Ge2Si11C (Imm2) / HSE / computed VBM–CBM gap 0.42 eV
LuYGe2O7 (C2) / LC-ωPBE / computed VBM–CBM gap 11.26 eV
BiFe2NaO6 (R3), nonmagnetic calculation / GGA-PBEsol / computed VBM–CBM gap 0.00 eV
SnCuPd2 (P4/mmm), pressure: 6 GPa / HSE / computed VBM–CBM gap 0.00 eV
ScCsH2P2O8 (P21/c), +1.5% [100] uniaxial strain / r²SCAN / computed VBM–CBM gap 5.56 eV
Mg2CdZn2Se5 (I-4m2), +2.4% uniaxial strain along [100] / HSE / computed VBM–CBM gap 2.49 eV
Sb3Al5PAs7 (Pm) / rSCAN / computed VBM–CBM gap 0.00 eV
tetragonal LaVO4 (I41/amd) / HSE / computed VBM–CBM gap 4.65 eV; vs experimental value: LaVO4 (monoclinic monazite, P21/c): band gap 3.4 eV (powder, 300 K, diffuse reflectance)